DFT results

C1 N2 Nb2 V1 (I4/mmm), lattice parameters set to TiNb2CN2 values by PBEsol -> calculated E_gap 0.00 eV
Ca2 S5 Se1 Zn4 (P3m1) by r2SCAN -> relative permittivity εr (electronic contribution, averaged over directions) 4.951, direction-averaged n(0) 2.225
Pd1 Sc1 Si1 (P-62m) by HSE06 -> calculated E_gap 0.00 eV; vs observed: Pd1 Sc1 Si1 (Pnma): band gap 0 eV (a metal, no gap)
Mg2 Nb1 Pd3 (P4/mmm) by optB86b-vdW -> lowest Γ-point phonon frequency excluding acoustic modes (imaginary reported as negative) 83.86 cm^-1